Simulation summary

Crystal; Symmetry; System; Theory; Remark; Maximum zone-center phonon frequency (no LO-TO splitting) [cm⁻¹]; experimental value
MoSi; P4/nmm, #129; -; PET-OMAD-S (machine-learned potential); without LO-TO splitting; 363; -
Sc3GaAl3Ge2; P-62m, #189; -; PET-OMAD-S (machine-learned potential); without LO-TO splitting; 304; -
ordered MoS0.5SeTe0.5; Pm, #6; (001) biaxial strain, ε = -1%; r2SCAN+D3(BJ); without LO-TO splitting; 407; -
SrTiO3; P21/m; -1.5% uniaxial strain along [001]; r2SCAN; without LO-TO splitting; 841; unstrained SrTiO3 (cubic perovskite, Pm-3m): highest zone-centre phonon 544 cm⁻¹ (single crystal, 300 K, infrared ellipsometry)
Al3BP3Sb; Amm2, #38; -; r2SCAN; without LO-TO splitting; 587; -
ordered Cd0.75Mg0.25Se0.75Te0.25; P3m1, #156; -; r2SCAN; without LO-TO splitting; 305; -
ordered BeS0.2Te0.8; R3m, #160; (10-10) biaxial strain, ε = +2%; HSE06; without LO-TO splitting; 573; -
rhombohedral Bi2Se3; -; -1.2% [11-20] uniaxial strain; rVV10; without LO-TO splitting; 171; unstrained Bi2Se3 (R-3m): highest zone-centre phonon 173 cm⁻¹ (Raman)